Calculated properties

compound; symmetry; case; method; remark; volume per atom [Å^3/atom]; measured
Nb4Ni4SiGe3; I4mm; -; DFT (PBEsol); -; 13.9; -
Hg2ZnSeTe2; Imm2; at 3 GPa; PET-OMat-S (machine-learned potential); -; 30.2; -
cristobalite-type aluminum orthophosphate; I-4; -; HSE06 hybrid DFT; -; 16.0; AlPO4 (P3221): volume = 12.88 Å³/atom (298 K, diffraction)
monoclinic ScNa2SbS4; P2/m; -; MACE-MPA-0 (machine-learned potential); -; 22.0; -
Ta3Ti3CN2; P3m1; -; DFT (PBEsol); -; 12.8; -
TiNi5Al4; P4/mmm; -; HISS+SOC; -; 11.9; -
tetragonal GaZnMg4; P4/mmm; -; r2SCAN meta-GGA; -; 19.6; -
rhombohedral ordered MnS0.25Te0.75; R3m; -; PET-OMat-S (machine-learned potential); not the ground state; 29.3; -
Ag4Au2In; Cm; -; DFT (PBEsol); -; 17.3; -
tetragonal Rh3Ta2Y; P4/mmm; -; BEEF-vdW; -; 17.9; -
trigonal Al4In2P3Sb3; P3m1; -2% biaxial strain parallel to (11-20); DFT (PBEsol); -; 25.6; -
monoclinic ordered In0.75Ga0.25Se0.5S0.5; Cm; 3 GPa; PET-OMAD-S+D3(BJ) (machine-learned potential); -; 20.7; -
tetragonal AuCuSc10; I4/mmm; -; HSE06 hybrid DFT; -; 23.2; -
rhombohedral ordered Cd0.25Hg0.75S; R3m; 0.5 GPa; optB86b-vdW; -; 25.9; -
orthorhombic La2S2Te; Immm; -; r²SCAN+D4+SOC; -; 35.8; -
monoclinic AgCuB2O4; C2; -; HSE06+D3; -; 11.8; -
tetragonal GaFe6Ge; P4/mmm; -; HSE06 hybrid DFT; doubtful: it relaxed to a cell whose proportions differ from the given one's by over 8%; 13.1; -
monoclinic ScGaCs2O4; P2/m; -; r2SCAN meta-GGA; -; 15.4; -
Al3NPAs; P3m1; -0.5% biaxial strain in the (11-20) plane; TM; -; 17.3; -
tetragonal In4CuNi; P4/mmm; -; PET-MAD-S 1.6 (machine-learned potential); -; 20.2; -
Mg3GeSe4; I-42m; -; PET-OMAD-S (machine-learned potential); -; 27.4; -
beta-arsenic(III) telluride; -; +0.8% biaxial strain parallel to (0001); r²SCAN+rVV10; -; 28.4; unstrained As2Te3 (C2/m): volume = 28.45 Å³/atom (diffraction)
monoclinic PbSiGe4; Cc; -; r2SCAN meta-GGA; -; 24.8; -
tetragonal SnAl2ZnN4; I-4; -; r²SCAN+D3(BJ); -; 11.7; -